rock-salt NbC (Fm-3m): theory against experiment

Thermal expansion at 300 K
- lab: 6.65 10⁻⁶/K (face-centred cubic)
- lab: 6.5 10⁻⁶/K (face-centred cubic, 293 to 1273 K)
- lab: 6.7 10⁻⁶/K (fcc)
- lab: 7 10⁻⁶/K (NaCl type, 293 to 1273 K, nominal 20-1000 C mean, from bond distances)
- calculated, r2SCAN, quasi-harmonic to first order: 6.7 10⁻⁶/K
- calculated, DFT-PBE: 6.321 10⁻⁶/K
- calculated, PET-OMAD, quasi-harmonic to first order, on a structure that the potential relaxed and DFT didn't, by a learned potential: 8.7 10⁻⁶/K
- calculated, DFT-PBEsol: 5.391 10⁻⁶/K
- calculated, r2SCAN, fully quasi-harmonic: 6.7 10⁻⁶/K
- calculated, PBEsol, quasi-harmonic to first order: 5.7 10⁻⁶/K
- calculated, DFT (LDA): 5.388 10⁻⁶/K
- calculated, PBEsol, fully quasi-harmonic: 5.9 10⁻⁶/K
- calculated, r2SCAN+rVV10, quasi-harmonic to first order: 6.1 10⁻⁶/K
- calculated, PET-OMAD-S (machine-learned potential): 8.626 10⁻⁶/K
- calculated, DFT-r2SCAN: 6.7 10⁻⁶/K
- calculated, r2SCAN+rVV10: 6.4 10⁻⁶/K

Superconducting temperature
- lab: 11.1 K
- lab: 11.5 K (by magnetic susceptibility, on a single crystal)
- lab: 10.1 K (NaCl type)
- calculated, isotropic Eliashberg theory in PBEsol: 11.3 K
- calculated, DFT-r2SCAN: 16 K
- calculated, anisotropic Eliashberg theory in r2SCAN: 16.8 K
- calculated, isotropic Eliashberg theory in r2SCAN: 16.3 K
- calculated, r2SCAN, by McMillan's formula: 17 K
- calculated, r2SCAN, by Allen and Dynes formula: 18 K
- calculated, anisotropic Eliashberg theory in PBEsol: 11.7 K

Density
- lab: 7900 kg/m³, or 7.9 g/cm³
- calculated, r2SCAN+rVV10: 7.78 g/cm³
- calculated, DFT-PBEsol: 7.918 g/cm³
- calculated, DFT-r2SCAN: 7.74 g/cm³
- calculated, DFT-PBE: 7.735 g/cm³
- calculated, DFT (LDA): 8.018 g/cm³

C44
- lab: 150 GPa (rock salt, single crystal)
- calculated, DFT-PBEsol: 173.8 GPa
- calculated, DFT-HSE06: 195 GPa
- calculated, vdW-DF3-opt2: 171 GPa
- calculated, PET-OMat-S (machine-learned potential): 114 GPa
- calculated, DFT (LDA): 182 GPa
- calculated, DFT-PBE: 167.6 GPa
- calculated, MS2: 178.2 GPa
- calculated, DFT-r2SCAN: 177.3 GPa
- calculated, HSE06+D3: 202 GPa
- calculated, WC: 172 GPa
- calculated, rVV10: 162 GPa
- calculated, PBE0: 194 GPa
- calculated, RPBE: 167 GPa
- calculated, HSEsol: 199 GPa

Cohesive energy
- lab: 8.145 eV per atom (NaCl-type)
- lab: 8.17 eV per atom (cubic, atomization energy from thermochemical data at 298 K)
- calculated, r2SCAN+rVV10: 7.91 eV/atom
- calculated, DFT-PBE: 7.97 eV/atom
- calculated, DFT-r2SCAN: 7.66 eV/atom
- calculated, the RPA on formation and cohesion (on r2SCAN's orbitals): 7.69 eV/atom
- calculated, RPA, on the r2SCAN structure: 7.69 eV/atom

Formation energy
- lab: -33.6 kcal/mol, or -0.729 eV/atom (formation enthalpy, NaCl type, 298 K)
- lab: -140.6 kJ/mol, or -0.7286 eV/atom (formation enthalpy, fcc, 298 K)
- lab: -33 kcal/mol, or -0.716 eV/atom (formation enthalpy, NaCl type, 298 K)
- calculated, HSE06+D3: -0.705 eV/atom
- calculated, LAK: -0.558 eV/atom
- calculated, PET-OMAD-S (machine-learned potential): -0.626 eV/atom
- calculated, revPBE: -0.617 eV/atom
- calculated, SevenNet-l3i5 (machine-learned potential): -0.527 eV/atom
- calculated, r2SCANh: -0.662 eV/atom
- calculated, PET-OMATPES (a learned potential that was trained on r2SCAN), at its own relaxed structure and not DFT's: -0.545 eV/atom
- calculated, PBE0: -0.664 eV/atom
- calculated, DFT-PBE: -0.615 eV/atom
- calculated, OFR2: -0.702 eV/atom
- calculated, DFT-r2SCAN: -0.638 eV/atom
- calculated, DFT (LDA): -0.636 eV/atom
- calculated, the RPA on formation and cohesion (on r2SCAN's orbitals): -0.66 eV/atom
- calculated, DFT-PBEsol: -0.637 eV/atom

Poisson's ratio
- lab: 0.22 (298 K)
- lab: 0.21 (fcc)
- lab: 0.227
- calculated, PET-OMat-S (machine-learned potential): 0.275
- calculated, SCAN: 0.22
- calculated, DFT-PBE: 0.224
- calculated, r2SCAN+rVV10: 0.221
- calculated, PW91: 0.218
- calculated, MEAM (force field): 0.29
- calculated, revPBE+D3: 0.218
- calculated, DFT-PBEsol: 0.227
- calculated, DFT (LDA): 0.226
- calculated, DFT-r2SCAN: 0.224
- calculated, MS2: 0.22
- calculated, DFT-HSE06: 0.215
- calculated, vdW-DF3-opt2: 0.223
- calculated, PBE0: 0.215

Electron-phonon coupling
- lab: 0.61
- lab: 0.7 (NaCl type, by McMillan's formula, derived from measured Tc and Debye temperature)
- lab: 0.6 (rock salt, powder, by McMillan's formula, specific heat and Tc with McMillan formula)
- lab: 0.72
- calculated, DFT-PBEsol: 0.803
- calculated, DFT-r2SCAN: 1
- calculated, linear response in PBEsol: 0.79
- calculated, linear response in r2SCAN: 1

Lattice constant a
- lab: 4.47 Å (fcc, 298 K)
- lab: 4.449 Å (cubic close-packed)
- lab: 4.466 Å (fcc)
- lab: 4.46 Å (fcc, pyrolytic deposit)
- calculated, r2SCAN+D3: 4.466 Å
- calculated, rVV10: 4.518 Å
- calculated, DFT (LDA): 4.429 Å
- calculated, MS2: 4.467 Å
- calculated, OFR2: 4.476 Å
- calculated, DFT-PBEsol: 4.448 Å
- calculated, r2SCAN-L: 4.486 Å
- calculated, DFT-r2SCAN: 4.482 Å
- calculated, revPBE+D3: 4.43 Å
- calculated, PBE0: 4.452 Å
- calculated, DFT-PBE: 4.483 Å
- calculated, LAK: 4.51 Å
- calculated, DFT-HSE06: 4.452 Å
- calculated, optB86b-vdW: 4.473 Å

C12
- lab: 200 GPa (rock salt, single crystal)
- calculated, DFT-PBEsol: 123.4 GPa
- calculated, DFT (LDA): 126.8 GPa
- calculated, r2SCAN+rVV10: 129 GPa
- calculated, PET-OMAD-S (machine-learned potential): 129.5 GPa
- calculated, SevenNet-l3i5 (machine-learned potential): 119.2 GPa
- calculated, HSEsol: 130 GPa
- calculated, DFT-PBE: 121 GPa
- calculated, rVV10: 118 GPa
- calculated, BLYP: 122 GPa
- calculated, PET-MAD-S 1.6 (machine-learned potential): 71.99 GPa
- calculated, PBE0: 124 GPa
- calculated, DFT-HSE06: 128 GPa
- calculated, r2SCAN+SOC: 130.9 GPa
- calculated, DFT-r2SCAN: 130.2 GPa